Simulation summary

GGA-PBE gives neutral antisite Ge on the Si sublattice in SiGe (No. 51) (Ge-rich environment, 32 atoms per supercell) an E_form of 0.04 eV. HSE06@PBE predicts that a neutral C interstitial in 4H-silicon carbide (No. 186) (supercell size: 72 atoms) has a computed HOMO-LUMO gap of 0.993 eV, a cell spin magnetic moment of 1.996 μB and a maximum local spin moment of 0.219 μB. PBE+D3(BJ) gives a neutral Sb vacancy in rhombohedral antimony(III) telluride (No. 166) (+2% biaxial (0001) strain, 35-atom supercell, Te-rich conditions) an E_form of 1.40 eV. MACE-MPA-0 (machine-learned potential) gives NbCo2Al (P4/mmm) a G_Hill of 87.23 GPa, a Hill Young's modulus EH of 228.8 GPa, an elastic stiffness constant C11 of 299.1 GPa, an elastic stiffness constant C12 of 116.7 GPa, an elastic stiffness constant C13 of 164.4 GPa and an elastic stiffness constant C33 of 350.1 GPa. HSE predicts that a sheet of Pd3SeS5 has a computed band gap Eg of 1.75 eV. GGA-PBEsol predicts that HfTiN (Cmmm) has a bulk modulus B0 of 212 GPa. Measurements on LuTe (Fm-3m) find a volume of 26.48 Å³/atom (diffraction). GGA-PBE predicts that LuTe (lutetium monotelluride) (No. 194) has an average volume per atom of 27.9 Å³/atom. GGA-PBE predicts that InGa2Al3P5N (Cm) has a formation energy referenced to the P1 phases of InGa2Al3P6 and InGa2Al3N6 of 100.4 meV per atom. r²SCAN+rVV10 gives Ga3As2P (100) (No. 119) (10.0 Å thick film) an IP of 5.26 eV. HSE06@PBE predicts that CdBiS2Br (100) (No. 12) (13.3 Å thick film) has an IP of 5.74 eV. Experiment gives KF (Fm-3m) an ionisation energy of 10.44 eV (photoelectric threshold). GGA-PBEsol gives rock-salt potassium fluoride (001) (10.8 Å thick film) an IP of 5.80 eV. MACE-MPA-0 (machine-learned potential) predicts that a substitutional Ga impurity at the In site in chalcopyrite lithium indium telluride (1-in-8 replacement) has a substitution energy of 0.02 eV. GGA-PBE predicts that a substitutional Sb impurity at the S site in Cd4S3Se (No. 215) (1-in-12 replacement) has an a-axis length of 6.043 Å, an average of the 4 shortest interatomic distances from the doping site of 2.780 Å and a relative change in volume per atom of 2.051 %. GFN1-xTB (tight binding) predicts that a neutral Si vacancy (site 2 of 2) in SnSi3Ge4 (No. 115) (supercell size: 32 atoms) has a computed HOMO-LUMO gap of 0.000 eV. GGA-PBE predicts that the (110) surface of Nb3Al8 (C2/m) (3.5 Å film) has a mean nearest-neighbour (NN) spacing of 2.658 Å, a z_max − z_min of the slab's atomic positions of 2.578 Å and a shortest nearest-neighbor distance of 2.650 Å. GGA-PBEsol predicts that PbSi3CGe3 (No. 8) has a computed band gap Eg of 0.00 eV. GGA-PBEsol gives MnFe3 (010) (No. 65) (5.9 Å thick film) (remark: doubtful) a net spin moment of 2.05 μ_B/atom. PBE+D3(BJ) gives Cd2SSe (11-20) (No. 156) (4.3 Å thick film) (remark: doubtful: it includes the strain energy of another functional's geometry) a surface energy γ of 0.39 J m⁻². PW91 predicts that the (010) surface plane of Cu2SnS3 (dicopper tin trisulfide) (No. 9) (11.6 Å thick film) has an electron affinity χ of 4.57 eV. DFT-LDA predicts that Fe2Pt3Ni3 (No. 25) has a DOS within ~0.4 eV of EF of 1.068 states/eV per atom, a spin polarization near EF of -44.34 % and a maximum local spin moment of 2.889 μB. DFT-LDA predicts that Sn3PbSSe2Te (No. 47) has a highest phonon frequency at q = 0 for the cell used in the calculation of 160.4 1/cm. GGA-PBE gives a neutral Zr vacancy in HfZrO4 (HZO) (No. 115) (supercell size: 24 atoms) a cell spin magnetic moment of 4 μB and a maximum local spin moment of 0.691 μB. GGA-PBEsol predicts that the (100) surface plane of CuV2O6 (copper metavanadate) (No. 2) (3.5 Å thick film) has a net spin moment of 0.11 μ_B/atom. r²SCAN+D3(BJ) predicts that a substitutional In impurity at the Mo site (site 1 of 2) in WMo3Se8 (No. 187) (1-in-9 replacement) (remark: doubtful: the moment doesn't fit the electron count, so bands are partly filled on this k-mesh) has a cell spin magnetic moment of 0.740 μB and a maximum local spin moment of 0.243 μB. GGA-PBEsol gives a neutral Ge interstitial in TiPtGe (I-4m2) (under +0.8% of biaxial strain in the (001) plane (on the ordered crystal's own axes), 24-atom cell) a maximum atomic displacement in the host lattice of 2.274 Å. PW91 gives AuFeTe2 (10-10) (No. 164) (7.2 Å thick film) (remark: doubtful) a work function φ of 4.61 eV. GGA-PBE predicts that a substitutional vanadium impurity at the W site in tetragonal tungsten disilicide (1-in-9 replacement) (remark: doubtful: it includes the strain energy of another functional's geometry) has a substitution energy of -0.48 eV. GGA-PBE predicts that TiGaO3 (No. 161) has a DOS within ~0.4 eV of EF of 0.526 states/eV per atom, a spin polarization near EF of 92.99 % and a maximum local spin moment of 0.880 μB. SevenNet-0 (machine-learned potential) gives TaNbAsP (100) (No. 44) (8.3 Å thick film) a surface energy γ of 1.92 J m⁻². GGA-PBE predicts that TaTiS2Se2 (No. 12) has a computed band gap Eg of 0.00 eV. GGA-PBEsol predicts that a neutral Te interstitial in rock-salt PbTe (Fm-3m) (32-atom cell) has a maximum atomic displacement in the host lattice of 1.341 Å. HSE06@PBE predicts that a 2D form of Mo2S3Se (No. 12) (number of layers: 1) (remark: doubtful) has an IP of 6.08 eV.